Calculated properties

We ran optB88-vdW on WPt [Pmma] and found that its density of states within about 0.2 eV of the Fermi level is 0.677 states/eV per atom and its mean Fermi velocity is 3.918 10⁵ m/s.

When Mg₆NPSb₂ [Fm-3m, No. 225] (lattice parameters set to Mg₆NPBi₂ values) is calculated with HSE, the computed band gap is 1.23 eV.

When SnRbSe₂F [P2₁/m, No. 11] is calculated with r²SCAN, the volume is 26.7 Å³/atom.

When AgPS [Pnma, No. 62] is calculated with SG4, the density of states within about 0.4 eV of the Fermi level is 0.069 states/eV per atom.

When Bi₃Ga₃Cd₃SeS₂ [Cm, No. 8] is calculated with r²SCAN, the volume is 29.2 Å³/atom.

We ran r²SCAN on γ-TeO₂ (under uniaxial strain of -3.6% in the [100] direction) (remark: doubtful: two programs disagree under PBEsol) and found that its lattice constant a is 4.274 Å, its lattice constant c is 8.835 Å and its longest distance from Te to its first shell of neighbours is 2.199 Å. Experimentally, TeO2 (P212121) has a = 4.343 Å (single crystal, 296 K, single-crystal X-ray diffraction, on the paper's own axes).

When Fe3N2 [I4/mmm] is calculated with rev-vdW-DF2 (remark: not the ground state), the net magnetic moment is 0.00 μB/atom.

When AgLaOSe [P4/nmm, No. 129] is calculated with rMS-RPBEl, the hole mass (harmonic mean over directions) is 0.521 m_e.